First-principles data

Pb4ZnS5 (space group I-4m2) by r2SCAN+rVV10 → orientationally averaged effective hole mass (harmonic average) 0.655 m₀
cubic ZnAgYLa (space group F-43m, no. 216) by GGA-PBEsol → elastic Debye temperature θD 213.6 K
CdAlCl4 (space group P-1) by r2SCAN+D3(BJ) → volume 27.1 Å³/atom
monoclinic Zn4CdSe4Te (space group Cm, no. 8) by LDA → orientationally averaged effective hole mass (harmonic average) 0.186 m₀
monoclinic Zn5S2SeTe2 (space group Cm, no. 8) by LDA → computed band-gap energy 0.93 eV
cubic Ta3As (space group Pm-3n, no. 223) by HSEsol → Poisson's ratio (Voigt–Reuss–Hill average) 0.292, longitudinal acoustic velocity (polycrystalline average) 4.779 km/s, isotropic aggregate VS 2.589 km/s, elastic Debye temperature θD 338.3 K
YGa4ScN6 (space group P3m1), on the lattice of YGa4AlN6 by r²SCAN (remark: without LO-TO splitting) → top zone-centre optical mode 797 cm^-1
trigonal Cs6OTe2 (space group P-3m1, no. 164) by AM05 → electron band mass 0.29 m₀
tetragonal Rb2Ca2SbBi (space group P4mm, no. 99), ε_[100] = +3%, uniaxial by HSE → computed band-gap energy 1.68 eV
ScNbV2P2 (space group I4mm) by GGA-PBEsol → K0 184 GPa
trigonal Cd5ZnTe6 (space group P31m, no. 157) by HISS+SOC → computed band-gap energy 1.64 eV
PtCu3 (space group R-3m) by LDA (remark: doubtful: it includes the strain energy of another functional's geometry) → enthalpy of formation -0.04 eV per atom; vs experiment: PtCu3 (Pm-3m): formation enthalpy = -43.19 kJ/mol (powder, direct synthesis calorimetry)
Lu3C (space group Immm) by GGA-PBEsol → ρ 10.18 g/cm^3, mean nearest-neighbour distance 2.378 Å, cell length a 3.425 Å, lattice constant b 4.795 Å, c-axis lattice parameter 10.67 Å, ⟨dNN⟩ (Lu site, 2-fold coordination) 2.380 Å
Y2ScInN4 (space group Cmmm) by SCAN → orientationally averaged effective hole mass (harmonic average) 0.416 m₀
cubic ZnCuRhAu (space group F-43m, no. 216) by HSEsol → computed band-gap energy 0.00 eV
GaAl4As4Sb (space group I-4m2) by MS-PBEl → orientationally averaged effective hole mass (harmonic average) 0.229 m₀
triclinic Se5S3 (space group P1, no. 1) by LDA (remark: doubtful: it relaxed to a cell whose proportions differ from the given one's by over 8%) → electron band mass 0.70 m₀
tetragonal Pt2CoFe3 (space group P4/mmm, no. 123) by GGA-PBEsol → near-Fermi-level density of states (DOS, window half-width ≈ 0.2 eV) 0.875 states/eV per atom, DOS spin polarization near EF -57.65 %, Voigt–Reuss–Hill shear modulus 95.30 GPa, VRH Young's modulus 250.3 GPa, elastic tensor component C11 371.9 GPa, elastic tensor component C12 97.03 GPa
Ag3SiF7 (space group Cm) by HSE → computed smallest direct gap 3.178 eV
orthorhombic Bi2CsF7 (space group Cmmm, no. 65), 2.5 GPa by r2SCAN0 → computed band-gap energy 5.92 eV
tetragonal Sr2GeTe2F2 (space group P-4m2, no. 115) by SCAN+rVV10 → enthalpy of formation -2.32 eV per atom
cubic CuMo3 (space group Pm-3n, no. 223) by HSE (remark: doubtful: the average over energy may be far from the value at the Fermi level itself, and can even change the other way) → near-Fermi-level density of states (DOS, window half-width ≈ 0.2 eV) 0.693 states/eV per atom
orthorhombic AlIn4P4As (space group Imm2, no. 44) by MGGAC → computed band-gap energy 1.96 eV
tetragonal CuPd2 (space group I4/mmm, no. 139) by LDA → near-Fermi-level density of states (DOS, window half-width ≈ 0.2 eV) 1.171 states/eV per atom, mean magnitude of the group velocity on the Fermi surface 3.205 10⁵ m/s